Calculated properties

hybrid DFT (HSE06) gives rock-salt NaCl [Fm-3m] an enthalpy of formation of -1.94 eV per atom. In experiments on NaCl (Fm-3m), the formation enthalpy is -411.2 kJ/mol (298 K, Kubaschewski thermochemical tables).
r²SCAN+rVV10 predicts that Tb2RuPt [P4/mmm, #123] has an enthalpy of formation of -0.88 eV per atom.